Calculated properties

optB88-vdW gives LaBiAl$_{2}$O$_{6}$ (space group I$\bar{4}$2m) ((001) biaxial strain, ε = -1.5%) a theoretical minimum direct energy gap of 2.666 eV.
PBE+U predicts that EuLa$_{3}$Pt$_{5}$As$_{8}$ (space group Amm2) has a net magnetization of 0.4 μB per atom.
DFT-PBEsol gives Al$_{3}$PAs$_{2}$ (space group P3m1) a mean atomic volume of 22 Å³ per atom.
DFT (LDA) predicts that moschelite (HgI) has a hole effective mass (harmonic mean over directions) of 0.452 mₑ.
SevenNet-0 (machine-learned potential) gives a sheet of Mn$_{2}$P$_{2}$S$_{3}$Te$_{3}$ (biaxial strain ε$_{∥}$ = +2%) an energy difference ΔE with respect to the unstrained lattice of 3.812 meV/atom and an average in-plane stress (tensile positive) of 0.821 N/m.
Measurements on Si (Cmcm) find a smallest direct gap of 1.39 eV (powder, optical absorption edge). SCC-DFTB (tight binding) predicts that open-framework Si (Si24) has a theoretical minimum direct energy gap of 1.542 eV.
PBE+D3(BJ) gives CsPbBr2I (space group Imma) (C2/m order) a m$_{e}$* of 0.23 mₑ.
DFT-PBE predicts that Ir$_{2}$PtNiSi$_{4}$ (space group Pm) ([100] axis strained uniaxially by +2.4%) has a maximum distance from Si to its first-shell neighbors of 2.822 angstrom and a ⟨ε$_{⊥}$⟩ of -0.775 %.